GeSi₅N₈ in Pm, #6, (010) plane strained biaxially by -2.4% by HSE06@PBE -> computed direct band gap 5.647 eV
wurtzite gallium(III) phosphide in P6₃mc, #186, -1.2% strain applied along the [112̄0] axis by PBE0@PBE -> computed direct band gap 2.718 eV [measured: GaP (P63mc): band gap = 2.19 eV (nanostructure, film, 10 K, photoluminescence excitation)]
lanthanum orthotantalate (LaTaO₄) in P4̄m2, #115 by PBE -> computed direct band gap 2.670 eV
cadmium(II) chloride (CdCl₂) in R3̄m, #166, (0001) plane strained biaxially by +3% by HSE06@PBE -> computed direct band gap 4.550 eV [measured: unstrained CdCl2 (R-3m): band gap = 6.4 eV (single crystal, near-normal-incidence reflectance)]
tetragonal zirconium oxide, -1.2% strain applied along the [001] axis by HSE06@PBE -> computed direct band gap 6.076 eV [measured: ZrO2 (tetragonal, P42/nmc): smallest direct gap = 5.87 eV (film, nanostructure, 5 nm layers in Al2O3 nanolaminate, Al2O3 absorption subtracted, optical transmission and reflection)]
CaHgOS in P63mc, +1.6% biaxial strain in the (0001) plane by PBEsol -> computed direct band gap 0.772 eV
Li₄HfCO₆ in C2, #5, 16 GPa by GLLB-SC -> computed direct band gap 7.449 eV
B₂NP in R3m, #160, (112̄0) plane strained biaxially by -0.8% by PBE (remark: doubtful: the gap is so narrow that the bands may be crossed or inverted) -> computed direct band gap 1.367 eV